Calculated properties

Formula  Symmetry  System  Functional  Remark  Result  expt.
ε-indium monoselenide  -  (0001) biaxial strain, ε∥ = +1.5%  PBE+D3(BJ)  -  lattice parameter along the a axis 4.085 Å; c lattice constant 16.36 Å  unstrained InSe (P-6m2): a = 4.005, c = 16.64 Å (X-ray diffraction)
Sc5InN6  P2/m  neutral Sc vacancy (site 1 of 3), 24-atom cell, from the pure elements  PBE  -  E_f 9.20 eV  -
MnZn4Te5  Cm  neutral Mn-on-Te antisite (site 3 of 5), 30-atom cell, from the pure elements  PBE  doubtful  E_f 4.10 eV  -
NiPdGe(010)  Amm2  t_film = 22.2 Å  PBE  -  average DOS within approximately ±0.2 eV of the Fermi level 0.336 states/eV per atom  -
InGaAlAsSb2  Cm  -  MACE-MPA-0 (machine-learned potential)  -  VRH shear modulus G 24.47 GPa; isotropic Young's modulus in the Voigt–Reuss–Hill (VRH) scheme 63.12 GPa; highest phonon frequency at q = 0 for the cell used in the calculation 314.5 cm⁻¹; mixing enthalpy with respect to Cm Ga2AlAsSb2 and Cm In2AlAsSb2 -5.300 meV/atom; Poisson's ratio (Hill) 0.290; Vickers hardness HV from an empirical formula 3.695 GPa  -
ZrMo2O8  P-3m1  sheet, 2 layers  PBE+D3(BJ)  -  E_vac − E_VBM 8.82 eV  -
ordered Sn0.125Si0.875  P-43m  -  PBE  -  lattice parameter along the a axis 5.612 Å  -
PbHgBa  C2/m  -  PW91  -  average DOS within approximately ±0.4 eV of the Fermi level 0.327 states/eV per atom  -
mercury sulfide  -  (110)-oriented film, thickness ≈ 10 Å, Se substituted for the outermost S  LDA  -  E_vac − E_VBM 5.41 eV  -
ordered Hf0.25Zr0.75O2  Pmm2  Nb substitutional on Zr (NbZr) (site 2 of 2), 1 in every 6 substituted  PBE  -  total spin moment per cell 1 μB; highest spin moment of any atom 0.738 μB  -
ordered Mg0.5Cd0.5  -  (110)-oriented film, around 8 Å in thickness  r²SCAN+D3(BJ)  -  average DOS within approximately ±0.2 eV of the Fermi level 0.343 states/eV per atom  -
IrCoSi2  P21  -  PET-OMAD-S (machine-learned potential)  -  V/N 12.0 A^3/atom  -
Cd2Zn2SeTe3  R3m  -  SevenNet-l3i5 (machine-learned potential)  -  E_form -0.51 eV per atom  -
TaVH  Cm  -  PET-OMat-S (machine-learned potential)  without LO-TO splitting  highest phonon wavenumber at q = 0 (without LO–TO splitting) 1506 cm⁻¹  -
ordered Ge0.5Si0.5C  R3m  Al substitutional on Si (AlSi), 1 in every 7 substituted  SCAN  doubtful: it includes the strain energy of another functional's geometry  ΔE_sub 0.17 eV  -
Ni3IrGe2Si2  Pm  As substitutional on Si (AsSi) (6-fold site), 25% As doping  SCAN  -  average DOS within approximately ±0.4 eV of the Fermi level 0.321 states/eV per atom  -
ordered Si0.5Ge0.5(010)  Imm2  H-terminated 12.9 Å slab  RPBE  -  E_vac − E_VBM 4.35 eV  -
r-Al2Ti  -  -  PBEsol  -  V/N 15.6 A^3/atom  Al2Ti (Cmmm): volume = 16.09 Å³/atom (diffraction)
zinc sulphide(11-20)  R3m  t_film = 3.8 Å  PBE  -  calculated lowest direct bandgap 2.963 eV  bulk ZnS (zincblende, F-43m): band gap = 3.7 eV (300 K)
AlGa2As3(010)  Imm2  t_film = 6.0 Å  HSE06@PBE  -  calculated band gap Eg 0.82 eV  -
ScSrB4C4  P4/m  -  PBE  -  average DOS within approximately ±0.4 eV of the Fermi level 0.120 states/eV per atom  -
L12 Ni3Mn(111)  -  t_film = 8.1 Å  PBEsol  -  surface energy σ 2.43 J m-2  -
RuAl  P4/mmm  Ga substituting for Al, under +3% of biaxial strain in the (001) plane, 25% Ga  LDA  -  average DOS within approximately ±0.4 eV of the Fermi level 0.763 states/eV per atom  -
cubic palladium diselenide  -  Br substitutional on Se (BrSe), 1 in every 16 substituted  rVV10  -  ΔE_sub -0.04 eV  -